First-principles data

rev-vdW-DF2 gives WMoTe4 [P-6m2] a mass density of 8.516 g/cm^3, an average nearest-neighbour interatomic distance of 2.733 angstrom, an a-axis length of 3.541 angstrom, a lattice constant c of 14.19 angstrom and a ⟨d⟩ from the Te site to its 3 NNs of 2.733 angstrom.
GGA-PBEsol predicts that trigonal Cs2PdC2 [P-3m1] has a mass density of 4.673 g/cm^3, an average nearest-neighbour interatomic distance of 2.211 angstrom, an a-axis length of 5.563 angstrom, a lattice constant c of 5.253 angstrom and a ⟨d⟩ from the Cs site to its 12 NNs of 3.621 angstrom. Experiment gives it a = 5.633 Å (X-ray powder diffraction).
GGA-PBEsol predicts that PbMoS4 [Cmmm] has a mass density of 5.134 g/cm^3, an average nearest-neighbour interatomic distance of 2.418 angstrom, an a-axis length of 8.625 angstrom, a b of 8.671 angstrom, a lattice constant c of 3.731 angstrom and a ⟨d⟩ from the Mo site to its 6 NNs of 2.381 angstrom.
GGA-PBE gives Li2PbAl [P4/mmm] a mass density of 5.384 g/cm^3, an average nearest-neighbour interatomic distance of 2.918 angstrom and a ⟨d⟩ from the Al site to its 8 NNs of 2.918 angstrom.